compound  space group  case  theory  result  experiment
ZrTiAu  I4mm, #107  -  PET-OMat-S (machine-learned potential)  shear modulus (VRH average) 49.97 GPa; Young's modulus (Voigt–Reuss–Hill average) 132.0 GPa; elastic constant C11 191.8 GPa; elastic constant C12 71.27 GPa; elastic constant C13 105.0 GPa; elastic constant C33 158.5 GPa  -
Li2CaSiS4  I-42m  -  PET-MAD-S 1.6 (machine-learned potential)  formation energy per atom -1.55 eV/atom  -
CdGa2SiO6  P-3m1, #164  -  SevenNet-l3i5+D3(BJ) (machine-learned potential)  average volume per atom 11.7 Å³ per atom  -
K2Li2MgZnTe4  Cm  -  GGA-PBEsol  reciprocal of the direction-averaged inverse hole effective mass 0.496 m_e; shear modulus (VRH average) 14.07 GPa; Young's modulus (Voigt–Reuss–Hill average) 35.42 GPa; highest zone-center phonon frequency of the computed cell 351.3 cm^-1; E_mix (ref. KLiZnTe2 and KLiMgTe2, both P3m1) 2.444 meV/atom; Poisson's ratio (Voigt–Reuss–Hill average) 0.258  -
ZnTiGa2  P4/mmm, #123  -  HSE  average volume per atom 15.0 Å³ per atom  -
Ga3BP4  R3m, #160  -  HISS  average volume per atom 17.8 Å³ per atom  -
Mg4Pt3AuGa2  C2, #5  (001)-plane biaxial strain: +3%, cell clamped out of plane  HSE12s  calculated band gap 0.00 eV  -
ScNbO4  C2/m  -  HSEsol  calculated band gap 4.73 eV  ScNbO4 (P2/c): optical gap = 4.8 eV (from a fit with excitons, not a Tauc plot, at room temperature, by diffuse reflectance, on a powder)